Sc2Rh4O9 (P-3c1) by r2SCAN meta-GGA => volume 11 Å³/atom
monoclinic MgNiO₇P₂ (Cc, monoclinic) by r²SCAN+U => volume 11 Å³/atom
α-AsRh₂ by r2SCAN meta-GGA => volume 15 Å³/atom
monoclinic CrCu₃HoO₁₂Ti₃ (P2/c, monoclinic) by r²SCAN+U => volume 10 Å³/atom
trigonal AgI (P3₂21, trigonal) by r²SCAN+D4 => volume 31 Å³/atom; vs experiment: AgI (P6mm): volume = 34.45 Å³/atom (diffraction)
Nb3V5O20 (P4) by r²SCAN+U => volume 13 Å³/atom
tetragonal CuOPbSe (P4/nmm, tetragonal) by r2SCAN meta-GGA => volume 20 Å³/atom
trigonal Al₁₄La₆Sb₁₉Sn₂₀ (P3̄m1, trigonal) by r2SCAN meta-GGA => volume 32 Å³/atom
HfBeSi (P63/mmc) by r²SCAN+rVV10 => volume 14 Å³/atom
Zr2TaNb6Pb (P4/mmm) by r2SCAN meta-GGA => volume 20 Å³/atom
trigonal Bi₇Cu₂LiSb₂ (P3m1, trigonal) by r²SCAN+rVV10 => volume 29 Å³/atom
monoclinic B₂GeO₅ (C2, monoclinic) by r2SCAN meta-GGA => volume 10 Å³/atom
orthorhombic Fe₂O₅Sr₂ (Ima2, orthorhombic) by r2SCAN meta-GGA => volume 13 Å³/atom; vs experiment: volume = 13.57 Å³/atom (diffraction)
orthorhombic O₁₈Pb₂SnSr₃Ti₆ (Amm2, orthorhombic) by r2SCAN meta-GGA => volume 13 Å³/atom
orthorhombic BaBi₃Ca₂ (Pmmm, orthorhombic) by rev-vdW-DF2 => volume 33 Å³/atom
KBa4Be4Nb2O6(BO3)4ICl2 (P42nm) by r2SCAN meta-GGA => volume 15 Å³/atom
Co3RuB5 (I41/amd) by r2SCAN meta-GGA => volume 8 Å³/atom
orthorhombic AgLaO₆Ti₂ (Cmmm, orthorhombic) by r²SCANh => volume 12 Å³/atom
tetragonal BeHgSe₂ (I4̄2d, tetragonal) by HSE06 hybrid DFT => volume 22 Å³/atom
hexagonal AlLaOP₂Zn (P6₃mc, hexagonal) by HSE06 hybrid DFT => volume 19 Å³/atom
hexagonal In₃Rh (P6₃/mmc, hexagonal) by DFT (PBEsol) => volume 20 Å³/atom
orthorhombic AlS₃Y (Ama2, orthorhombic) by r²SCAN+rVV10 => volume 25 Å³/atom
Tl2PbBi2 (I4mm) by r²SCAN+rVV10 => volume 31 Å³/atom
ilmenite-type LiNbO₃ (R3̄, rhombohedral) by r²SCANh => volume 11 Å³/atom; vs experiment: volume = 11.26 Å³/atom (diffraction)